Computed values

Cu₂As₂O₇ (copper pyroarsenate) [C2], under biaxial strain of -1% in the (100) plane; GGA-PBE (remark: not the ground state); unit cell dimension a: 7.572 angstrom; cell length b: 8.265 angstrom; c lattice constant: 4.974 angstrom; mass per unit volume: 4.486 g/cm3; average nearest-neighbor distance ⟨dNN⟩: 1.743 angstrom; shortest bond length from As to its first coordination sphere: 1.681 angstrom [measured: unstrained Cu2As2O7 (monoclinic): density = 4.67 g/cm³]
ilmenite sodium bismuthate, under an applied pressure of 1.5 GPa; GGA-PBE; unit cell dimension a: 5.646 angstrom; c lattice constant: 16.00 angstrom; mass per unit volume: 6.317 g/cm3; average nearest-neighbor distance ⟨dNN⟩: 2.169 angstrom; shortest bond length from Bi to its first coordination sphere: 2.122 angstrom; longest Bi bond length in the first coordination shell: 2.176 angstrom [measured: NaBiO3 (R-3) at ambient pressure: a = 5.567, c = 15.989 Å (neutron powder diffraction), density = 6.5 g/cm³ (given as relative density)]